Computed values

1. Ag6AsNO8 (P23): SevenNet-0 (machine-learned potential) E_form -0.32 eV atom⁻¹
2. vacancy-ordered double perovskite potassium hexachlorotitanate(IV) (Fm-3m): PET-MAD-S 1.6 (machine-learned potential) atomic volume 26.3 Å³ per atom [observed: volume = 26.08 Å³/atom (diffraction)]
3. M'-type yttrium orthotantalate, neutral missing oxygen atom (VO) (3-fold site), 24-atom cell, from the pure elements: DFT-PBEsol formation enthalpy 6.65 eV
4. Sn3SSeTe (11-20) surface (P3m1), 4.2 Å film: DFT-r2SCAN valence band maximum below the vacuum level 4.94 eV